{"formula": "PdSn₃Y₂", "sg": "Cm", "xc": "MACE-MPA-0 (machine-learned potential)", "frequency of the lowest Γ-point optical mode (negative values denote imaginary frequencies) [cm⁻¹]": 47.36}
{"formula": "Cu₂InPd₃", "sg": "P-6m2", "xc": "GGA-PBEsol", "E_f [eV atom⁻¹]": 0.10}
{"formula": "ordered Cs₀.₅Rb₀.₅KAuSb", "sg": "Pm", "case": "-1% (001) biaxial strain", "xc": "PET-MAD-S 1.6 (machine-learned potential)", "V/N [Å^3/atom]": 36.8}
{"formula": "Mo₃Nb₄Pt", "sg": "Pmmm", "case": "(001) biaxial strain, ε_∥ = +4.5%, ε_⊥ = 0", "xc": "r2SCAN+SOC", "density of states N(E) averaged over approximately E_F ± 0.2 eV [states/eV per atom]": 0.702, "E(ε) − E(0) [meV per atom]": 94.16, "average of the two in-plane principal stresses (tension taken as positive) [GPa]": 18.08}
{"formula": "alpha-SSn", "sg": "Pnma", "case": "uniaxially strained by -1.5% along [010]", "xc": "HSE", "lattice parameter a [angstrom]": 11.39, "b-axis length [angstrom]": 3.906, "unit cell dimension c [angstrom]": 4.555, "mass per unit volume [g cm⁻³]": 4.940, "⟨d_NN⟩ [angstrom]": 2.630, "minimum distance from S to its nearest neighbors [angstrom]": 2.630, "measured": "SSn (Pnma): a = 11.4, b = 4.091, c = 4.21 Å (diffraction, on the paper's own axes); unstrained SSn (orthorhombic, Pnma): density = 5.22 g/cm³ (298 K)"}
{"formula": "CaSn₂", "sg": "Cmcm", "xc": "r²SCAN", "frequency of the lowest Γ-point optical mode (negative values denote imaginary frequencies) [cm⁻¹]": 30.85}
{"formula": "SrAgCu2", "sg": "R-3m", "xc": "mBEEF", "E_f [eV atom⁻¹]": -0.12}
{"formula": "Al₂Ru", "sg": "I4/mmm", "case": "uniaxially strained by +2.25% along [001]", "xc": "rSCAN", "remark": "doubtful: so small a gap may close between the k-points", "computed band gap [eV]": 0.02, "measured": "unstrained Al2Ru (Fddd): band gap = 0.3 eV (polycrystal, 95% dense, Arrhenius fit of resistivity above 500 K)"}
{"formula": "InPd₆Zr", "sg": "P4/mmm", "xc": "r²SCAN", "mass per unit volume [g cm⁻³]": 10.96, "⟨d_NN⟩ [angstrom]": 2.814, "lattice parameter a [angstrom]": 4.003, "unit cell dimension c [angstrom]": 7.985, "⟨d_NN⟩ (Zr site, 12-fold coordination) [angstrom]": 2.816}
{"formula": "AlMgRhZr", "sg": "F-43m", "xc": "PET-OMat-S (machine-learned potential)", "E_f [eV atom⁻¹]": -0.57}
{"formula": "BaLu₄O₉Sr₂", "sg": "R3", "xc": "HSE", "computed band gap [eV]": 5.05}
{"formula": "YTaO4", "sg": "Cmc21", "xc": "GGA-PBEsol", "frequency of the lowest Γ-point optical mode (negative values denote imaginary frequencies) [cm⁻¹]": 68.95, "⟨ε_∞⟩": 4.833, "directionally averaged long-wavelength refractive index": 2.198}
{"formula": "K2Cd2OSe2", "sg": "C2/m", "xc": "SevenNet-0 (machine-learned potential)", "remark": "without LO-TO splitting", "top zone-centre optical mode [cm⁻¹]": 481}
{"formula": "ordered Mg₀.₅Cd₀.₅Sc", "sg": "Fm-3m", "xc": "DFT-LDA", "density of states N(E) averaged over approximately E_F ± 0.2 eV [states/eV per atom]": 1.139, "average v_F [10⁵ m/s]": 2.205}
{"formula": "AlCdCuS₃", "sg": "Cm", "xc": "HSE", "remark": "without LO-TO splitting", "top zone-centre optical mode [cm⁻¹]": 473}
{"formula": "ZrSn2Se6", "sg": "C2/m", "xc": "r2SCAN+D3(BJ)", "lattice parameter a [angstrom]": 14.03, "b-axis length [angstrom]": 3.806, "unit cell dimension c [angstrom]": 9.218, "mass per unit volume [g cm⁻³]": 5.624, "⟨d_NN⟩ [angstrom]": 2.695, "cell angle beta (conventional cell) [degrees]": 105.6}
{"formula": "chalcopyrite P₂SnZn", "case": "uniaxially strained by +0.8% along [001]", "xc": "HSE", "V/N [Å^3/atom]": 22.9}
{"formula": "CdCo₆In₂Sc₃", "sg": "C2/m", "xc": "rev-vdW-DF2", "remark": "doubtful: it includes the strain energy of another functional's geometry", "energy relative to the composition-weighted average of ScCo₂In and ScCo₂Cd in their P4/mmm forms [meV per atom]": -6.913}
{"formula": "ordered Cs₀.₂₅Rb₀.₇₅CaAs₀.₅Sb₀.₅", "sg": "I4mm", "xc": "r2SCAN+SOC", "electron effective mass m* [m₀]": 0.26}
{"formula": "OsRuSe₄", "sg": "P2₁/c", "xc": "mBEEF", "remark": "doubtful: it includes the strain energy of another functional's geometry", "E_f [eV atom⁻¹]": -0.24}
{"formula": "Sn4CGe3", "sg": "P-4m2", "xc": "r²SCAN", "mass per unit volume [g cm⁻³]": 5.808, "⟨d_NN⟩ [angstrom]": 2.511, "lattice parameter a [angstrom]": 4.138, "unit cell dimension c [angstrom]": 11.77, "⟨d_NN⟩ (Sn site, 4-fold coordination) [angstrom]": 2.544}
{"formula": "ordered ScMg₀.₅Zn₀.₅", "sg": "P4/mmm", "xc": "PET-MAD-S 1.6 (machine-learned potential)", "E_f [eV atom⁻¹]": -0.24}
{"formula": "SrIr2B2N", "sg": "I4/mmm", "case": "at 5 GPa", "xc": "PET-OMat-S (machine-learned potential)", "frequency of the lowest Γ-point optical mode (negative values denote imaginary frequencies) [cm⁻¹]": 114.9}
{"formula": "AgLaSe₄Sr₂", "sg": "P2/m", "xc": "GGA-PBEsol", "frequency of the lowest Γ-point optical mode (negative values denote imaginary frequencies) [cm⁻¹]": -25.95}
{"formula": "Ti2AgNiAl2", "sg": "P-6m2", "xc": "GGA-PBEsol", "remark": "without LO-TO splitting", "top zone-centre optical mode [cm⁻¹]": 348}
{"formula": "Ba₂Mn₂O₈Sr", "sg": "R-3m", "case": "+0.75% (0001) biaxial strain", "xc": "MACE-MPA-0 (machine-learned potential)", "V/N [Å^3/atom]": 15.7}
{"formula": "I₄Li₂Zn", "sg": "Cmmm", "xc": "r²SCAN", "E_f [eV atom⁻¹]": -1.16}
{"formula": "Cd4MgSe2Te3", "sg": "R3m", "xc": "GGA-PBEsol", "remark": "without LO-TO splitting", "top zone-centre optical mode [cm⁻¹]": 297}
{"formula": "AuI₇PbSn", "sg": "P1", "xc": "MACE-MPA-0+D3(BJ) (machine-learned potential)", "transverse elastic wave velocity in the polycrystal [km/s]": 1.097, "Debye temperature Θ_D from the average sound velocity [K]": 108.0}
{"formula": "ordered Zn₂Si₀.₅Ge₀.₅O₄", "sg": "F-43m", "xc": "DD-r2SCANH", "computed smallest direct gap [eV]": 5.182}
{"formula": "hcp Ca", "sg": "P63/mmc", "xc": "TPSS", "remark": "doubtful", "density of states N(E) averaged over approximately E_F ± 0.2 eV [states/eV per atom]": 1.233}
{"formula": "PtNiCu6", "sg": "P4/mmm", "xc": "MACE-MPA-0 (machine-learned potential)", "frequency of the lowest Γ-point optical mode (negative values denote imaginary frequencies) [cm⁻¹]": 97.48}